Calculated properties

Within DFT-PBEsol, NiSc6Te2 [P-62m] is found to have a cell volume per atom of 20.9 Å^3/atom.

TiSiO4 [F-43m] (+0.75% biaxial strain in the (001) plane) was studied in rigid-ion Morse (force field), where its cell volume per atom equals 20.1 Å^3/atom.

Within MACE-MPA-0 (machine-learned potential), Si3GeSn2 [Imm2] (-1% biaxial strain in the (001) plane) is found to have a cell volume per atom of 25.0 Å^3/atom.

Al2Ga2InSb5 [Imm2] was studied in DFT-PBEsol, where its cell volume per atom equals 30.0 Å^3/atom.

Experimentally, unstrained AlYO3 (P63/mmc) has a volume of 12.34 Å³/atom (diffraction). AlYO3 [Imma] (+1% biaxial strain in the (001) plane) was studied in MACE-MPA-0 (machine-learned potential), where its cell volume per atom equals 10.6 Å^3/atom.

Within DFT-PBE, AlGa2SbAs2 [P3m1] is found to have a cell volume per atom of 26.0 Å^3/atom.

Within DFT-PBE, FeNaN [P63mc] is found to have a cell volume per atom of 12.9 Å^3/atom.

NiCoFe2 [Cmcm] was studied in PET-OMat-S (machine-learned potential), where its cell volume per atom equals 11.4 Å^3/atom.

Experiment gives MnAs (Pnma) a volume of 16.73 Å³/atom (diffraction). MnAs [P63/mmc] (started as P63/mmc) was studied in PET-OMat-S (machine-learned potential), where its cell volume per atom equals 15.8 Å^3/atom.

In the lab, unstrained ZnSe (F-43m) shows a volume of 22.76 Å³/atom (diffraction). Within DFT-PBEsol, ZnSe (-0.75% biaxial strain in the (110) plane) is found to have a cell volume per atom of 22.2 Å^3/atom.

Within SevenNet-l3i5 (machine-learned potential), Zn5Hg2S6Se [R3m] is found to have a cell volume per atom of 22.5 Å^3/atom.

Within DFT-PBE, GaIn3N3As [P3m1] (+2% biaxial strain in the (11-20) plane) is found to have a cell volume per atom of 18.1 Å^3/atom.

Within DFT-PBEsol, RuPtCo2Si4 [Pm] is found to have a cell volume per atom of 12.7 Å^3/atom.

Experiment gives PtS (P42/mmc) a volume of 18.36 Å³/atom (diffraction). Within PET-OMat-S (machine-learned potential), PtS [P63/mmc] is found to have a cell volume per atom of 16.9 Å^3/atom.

Within DFT-PBE, ordered GaTe0.5Se0.5 [Fmmm] (-1% biaxial strain in the (001) plane) is found to have a cell volume per atom of 26.2 Å^3/atom.

AuCoC2Se2 [Pc] (-1% biaxial strain in the (001) plane) was studied in PET-OMat-S (machine-learned potential), where its cell volume per atom equals 13.4 Å^3/atom.

Experiment gives Co (Fm-3m) a volume of 11.17 Å³/atom (diffraction). beta-Co was studied in SevenNet-l3i5 (machine-learned potential), where its cell volume per atom equals 10.9 Å^3/atom.

Within DFT-PBE, AlGaInN3 [P3m1] (-2.25% biaxial strain in the (0001) plane) is found to have a cell volume per atom of 12.3 Å^3/atom.

NbNi3Li2O8 [P63mc] was studied in SevenNet-l3i5 (machine-learned potential), where its cell volume per atom equals 10.3 Å^3/atom.

Al4NiPtRu2 [R-3m] was studied in PET-OMat-S (machine-learned potential), where its cell volume per atom equals 13.3 Å^3/atom.

Experiment gives SnTl2Cl6 (Fm-3m) a volume of 27.53 Å³/atom (diffraction). Within optB88-vdW, SnTl2Cl6 [Fm-3m] is found to have a cell volume per atom of 28.2 Å^3/atom.

Within DFT-PBE, Mg3CdS4 [P-43m] is found to have a cell volume per atom of 23.8 Å^3/atom.

IrMgBa2O6 [Fm-3m] was studied in MACE-MPA-0 (machine-learned potential) (remark: not the ground state), where its cell volume per atom equals 13.8 Å^3/atom.

Within DFT-PBEsol, Zn2VSc [P4/mmm] (spins ferromagnetic) is found to have a cell volume per atom of 15.7 Å^3/atom.

HfZrC2 [R-3m] (at 2.5 GPa) was studied in DFT-PBE, where its cell volume per atom equals 12.7 Å^3/atom.

Within DFT-PBEsol, ordered W0.5Mo0.5N [Pmm2] (-3.6% uniaxial strain along [001]) is found to have a cell volume per atom of 9.8 Å^3/atom.

Within DFT-PBEsol, AlIrRuTi [P4mm] is found to have a cell volume per atom of 13.8 Å^3/atom.

Within DFT-PBE, Os6V7C8 [P6/m] is found to have a cell volume per atom of 10.3 Å^3/atom.

SnHg5 [R32] was studied in DFT-PBE, where its cell volume per atom equals 26.8 Å^3/atom.

Zn2SeS [P63mc] was studied in SevenNet-0 (machine-learned potential), where its cell volume per atom equals 21.9 Å^3/atom.

In experiments on MoB (I41/amd), the volume is 10.23 Å³/atom (diffraction). Within PET-OMat-S (machine-learned potential), orthorhombic MoB is found to have a cell volume per atom of 10.4 Å^3/atom.

Tl2CO3 [C2/m] (+1.5% biaxial strain in the (010) plane) was studied in DFT (r2SCAN), where its cell volume per atom equals 17.6 Å^3/atom.